Simulation summary

| Formula | Space group | Case | Theory | Remark | Result | expt. |
|---|---|---|---|---|---|---|
| Sr2CuAgF8 | Fmmm | - | DFT-PBEsol | - | electron band mass 1.83 m_e | - |
| AlGa2PAs2 | I-4m2 | +3% uniaxial strain along [100] | DFT-PBEsol | doubtful | εs 13.6 | - |
| Ga2TeSe | P4mm | - | DFT-r2SCAN | - | volume 23.9 Å^3/atom | - |
| Nb3W2Mo | Amm2 | - | DFT-PBEsol | without LO-TO splitting | maximum zone-center phonon frequency (no LO-TO splitting) 257 cm-1 | - |
| Mg2Cd3S2Te3 | Imm2 | - | DFT-PBEsol | - | calculated band gap 0.81 eV | - |
| Al7P5As2 | R3m | - | DFT-r2SCAN | without LO-TO splitting | maximum zone-center phonon frequency (no LO-TO splitting) 481 cm-1 | - |
| TaPt2S3Te2Se | Cm | - | r²SCAN+D3(BJ) | - | calculated density 8.383 g/cc; average nearest-neighbour interatomic distance 2.462 Å; length of lattice vector a 13.08 Å; cell parameter along the b axis 3.620 Å; length of lattice vector c 8.721 Å; conventional unit cell angle β 106.1 ° | - |
| LaZn2Al2 | I4/mmm | - | LDA+SOC | - | density of states N(E) averaged over approximately EF ± 0.2 eV 0.305 states/eV per atom | - |
| Zn3HgSe4 | P-43m | - | BEEF-vdW | - | volume 25.9 Å^3/atom | - |
| TaSnSe2 | P-6m2 | - | DFT-HSE06 | - | density of states N(E) averaged over approximately EF ± 0.2 eV 0.308 states/eV per atom; Fermi velocity averaged over the Fermi surface 5.722 10⁵ m/s; modulus of rigidity (Hill average) 27.34 GPa; E_Hill 72.38 GPa; elastic modulus C11 143.1 GPa; elastic modulus C12 45.29 GPa | - |
| Cd3Hg2SeTe4 | R3m | -1.6% biaxial strain in the (10-10) plane | DFT-r2SCAN | - | length of lattice vector c 55.14 Å; calculated density 6.580 g/cc; average nearest-neighbour interatomic distance 2.775 Å; minimum first-shell distance around Cd 2.722 Å; maximum first-shell bond length around cadmium 2.829 Å; perpendicular strain ε⊥ along the (10-10) normal 1.648 % | - |
| cubic BAs | F-43m | -1% uniaxial strain along [001] | DFT-PBEsol | - | strain energy per atom 1.079 meV atom⁻¹; stress along the uniaxial loading direction (positive for tension) -2.456 GPa | - |
| Li2H6SO3 | Amm2 | - | DD-PBE0 | - | calculated band gap 5.72 eV | - |
| monoclinic diarsenic tritelluride | - | - | DFT (LDA) | - | calculated band gap 0.39 eV | band gap 1.0 eV (monoclinic, 0 K) |
| WTa2Mo3 | Cmm2 | - | DFT-HSE06 | - | enthalpy of formation -0.04 eV per atom | - |
| Ta2NbWO6 | R3 | - | DFT (LDA) | doubtful: it includes the strain energy of another functional's geometry | enthalpy of formation -2.40 eV per atom | - |
| CsScO2 | P63/mmc | - | DFT (LDA) | - | bulk modulus 114 GPa | - |
| delafossite silver indium oxide | - | +2.4% uniaxial strain along [1-100] | GLLB-SC | - | calculated band gap 1.34 eV | unstrained AgInO2 (3-layer polytype, R-3m): band gap 2.05 eV (powder, diffuse reflectance) |
| Pb2Zn2Se3Te | R3m | on the lattice of Cd2Zn2Se3Te | r²SCAN+rVV10 | - | calculated direct band gap 1.118 eV | - |
| 1T-platinum disulphide | - | - | r²SCAN+D3(BJ) | - | highest Γ-point phonon frequency of the simulation cell 358.3 cm-1 | - |
| PdCuZn2 | Pmmn | - | DFT-HSE06 | - | calculated band gap 0.00 eV | - |
| K3La3S3Te2Se | Cm | - | BEEF-vdW | - | enthalpy of formation -1.81 eV per atom | - |
| VMn2 | I4/mmm | - | BEEF-vdW | - | density of states N(E) averaged over approximately EF ± 0.2 eV 1.234 states/eV per atom; Fermi velocity averaged over the Fermi surface 2.951 10⁵ m/s; modulus of rigidity (Hill average) 116.8 GPa; E_Hill 303.0 GPa; elastic modulus C11 444.0 GPa; elastic modulus C12 155.2 GPa | - |
| Au6CdAg | Cmmm | - | vdW-DF-cx | - | volume 17.7 Å^3/atom | - |